formula & symmetry & system & functional & result & experiment \\
\hline
CdZn2S3 & Cc & (010) surface, 11.7 Å film & hybrid DFT (HSE06) & calculated smallest direct gap 3.098 eV & - \\
Pt5Se7Te3 & Cm & sheet, 1 layer & rVV10 & calculated smallest direct gap 0.875 eV & - \\
ordered Sn0.25Si0.25Ge0.5 (10-10) & P-3m1, no. 164 & H-passivated thin film, t = 3.6 Å & hybrid DFT (HSE06) & calculated smallest direct gap 1.856 eV & - \\
BaPb4Se5 (010) & Immm, no. 71 & 12.4 Å thick film & hybrid DFT (HSE06) & calculated smallest direct gap 1.697 eV & - \\
PbBrI & Pnma & (100) surface, 8.7 Å film & DFT-PBEsol & calculated smallest direct gap 2.477 eV & - \\
K2CdSnS4 & I-4 & (100) surface, 14.5 Å film & hybrid DFT (HSE06) & calculated smallest direct gap 2.877 eV & - \\
In2GaN3 & P-3m1, no. 164 & - & EV93 & calculated smallest direct gap 0.733 eV & - \\
GeSi5 (001) & P2/c, no. 13 & H-passivated thin film, t = 12.3 Å & hybrid DFT (HSE06) & calculated smallest direct gap 1.722 eV & - \\
Pb3CdSeTe3 & Amm2, no. 38 & - & HISS & calculated smallest direct gap 1.248 eV; hole mass (harmonic mean over directions) 0.139 m_e & - \\
Cs2PbF2Cl2 (100) & I4/mmm, no. 139 & 9.7 Å thick film & hybrid DFT (HSE06) & calculated smallest direct gap 5.025 eV & - \\
Na3LaCl6 & R-3, no. 148 & - & DFT (r2SCAN) & calculated smallest direct gap 5.170 eV & - \\
ordered Mg0.5Hg0.5Te (11-20) & P3m1, no. 156 & 6.9 Å thick film & DFT (r2SCAN) & calculated smallest direct gap 1.949 eV & - \\
Ge2Si10H3 & - & sheet, with Cl for the outermost H & DFT (r2SCAN) & calculated smallest direct gap 1.322 eV & - \\
Mg2CdHgSe4 & Cm & (010) surface, 4.3 Å film & HISS+SOC & calculated smallest direct gap 3.361 eV & - \\
MgNiO3 & Pnma, no. 62 & - & HSEsol & calculated smallest direct gap 1.179 eV & - \\
antimony sulfide & P2_1/c, no. 14 & two-dimensional (2D) nanosheet, layer number N = 1 & r²SCAN+rVV10+SOC & calculated smallest direct gap 2.426 eV & bulk Sb2S3 (Pnma): smallest direct gap = 1.72 eV (single crystal, optical absorption) \\
FeAsSe & P21/c & (010) surface, 8.7 Å film & hybrid DFT (HSE06) & calculated smallest direct gap 0.890 eV & bulk FeAsSe (P21/c): band gap = 0.6 eV (Arrhenius slope of resistivity) \\
lithium azide (11-20) & R-3m, no. 166 & 8.1 Å thick film & TM & calculated smallest direct gap 3.325 eV & - \\
rhodium(III) oxide (100) & Pbcn, no. 60 & 3.6 Å thick film & DFT (r2SCAN) & calculated smallest direct gap 0.433 eV & bulk Rh2O3 (III, Pbca): band gap = 1.2 eV \\
BaCu2HfSe4 (001) & I222, no. 23 & 8.5 Å thick film & DFT-PBEsol & calculated smallest direct gap 1.726 eV & - \\
Rb5AgAs2 (11-20) & R-3m, no. 166 & 8.9 Å thick film & hybrid DFT (HSE06) & calculated smallest direct gap 0.252 eV & - \\
CaScAuTe3 (010) & P2_1/m, no. 11 & 10.3 Å thick film & hybrid DFT (HSE06) & calculated smallest direct gap 0.834 eV & - \\
Zn5SeTe4 & Cm & (010) surface, 8.5 Å film & hybrid DFT (HSE06) & calculated smallest direct gap 2.755 eV & - \\
Rb2Cd2SSe2 & C2/m & (110) surface, 4.1 Å film & hybrid DFT (HSE06) & calculated smallest direct gap 2.960 eV & - \\